cubic perovskite BaO3Ru, at p = 8 GPa by DFT (PBEsol) => density of states within about 0.2 eV of the Fermi level 0.706 states/eV per atom, spin polarisation near the Fermi level 2.17 %, largest spin moment on one atom 0.521 μB
Ba2FeWO6 in Fm-3m by r2SCAN+rVV10 => density of states within about 0.2 eV of the Fermi level 0.208 states/eV per atom, spin polarisation near the Fermi level -100 %, largest spin moment on one atom 3.816 μB [observed: Ba2FeWO6 (I4/m): ordered moment = 3.49 μB (for Fe, 10 K, neutron powder diffraction)]
Mo2N in R-3m, #166 by DFT (PBEsol) => density of states within about 0.2 eV of the Fermi level 0.564 states/eV per atom, mean Fermi velocity 4.132 10⁵ m/s
NbSi4Ti in F222, #22 by DFT (PBEsol) => density of states within about 0.2 eV of the Fermi level 0.255 states/eV per atom
MoReS4, atomically thin sheet by r2SCAN+rVV10 => density of states within about 0.2 eV of the Fermi level 0.471 states/eV per atom
FeNbO6Sn2 in P4/mmm, #123 by DFT (LDA) => density of states within about 0.2 eV of the Fermi level 0.339 states/eV per atom, spin polarisation near the Fermi level -54.91 %, largest spin moment on one atom 2.392 μB
CoFe2Mn2 in Cm, #8, +3.6% (001) biaxial strain, out-of-plane dimension fixed by DFT (PBEsol) (remark: doubtful) => density of states within about 0.2 eV of the Fermi level 1.431 states/eV per atom, spin polarisation near the Fermi level -12.04 %, largest spin moment on one atom 1.677 μB, energy relative to the unstrained cell 37.33 meV/atom, mean in-plane stress, positive in tension 14.76 GPa
NbRu in P4/mmm, #123, at p = 5 GPa by DFT (PBEsol) (remark: doubtful: the average over energy may be far from the value at the Fermi level itself, and can even change the other way) => density of states within about 0.2 eV of the Fermi level 1.137 states/eV per atom
AsBGaSb in Pmm2, #25, [100] axis strained uniaxially by +1.5% by DFT (PBE) (remark: doubtful) => density of states within about 0.2 eV of the Fermi level 0.051 states/eV per atom
InKOSe in Pmm2, #25, [100] axis strained uniaxially by +2.4% by PBE+D3 => density of states within about 0.2 eV of the Fermi level 0.112 states/eV per atom
AgCuSn in I4/mmm, #139, [110] axis strained uniaxially by -1% by DFT (r2SCAN) => density of states within about 0.2 eV of the Fermi level 0.301 states/eV per atom, energy relative to the unstrained cell 0.415 meV/atom, uniaxial stress, positive in tension -0.746 GPa
alpha′-CoFe by revPBE => density of states within about 0.2 eV of the Fermi level 0.692 states/eV per atom, spin polarisation near the Fermi level -60.01 %, largest spin moment on one atom 2.796 μB [observed: ordered moment = 2.9 μB (for Fe)]
Ag2InSn in P3m1, #156 by DFT (LDA) (remark: doubtful) => density of states within about 0.2 eV of the Fermi level 0.322 states/eV per atom
AgClPSb in Amm2, #38, at p = 3 GPa by r2SCAN+rVV10 => density of states within about 0.2 eV of the Fermi level 0.181 states/eV per atom
Ge2PbSn3 in P3m1, #156 by DFT (PBEsol) => density of states within about 0.2 eV of the Fermi level 0.195 states/eV per atom
MgCu2-type Al2Ca by DFT (LDA) => density of states within about 0.2 eV of the Fermi level 0.475 states/eV per atom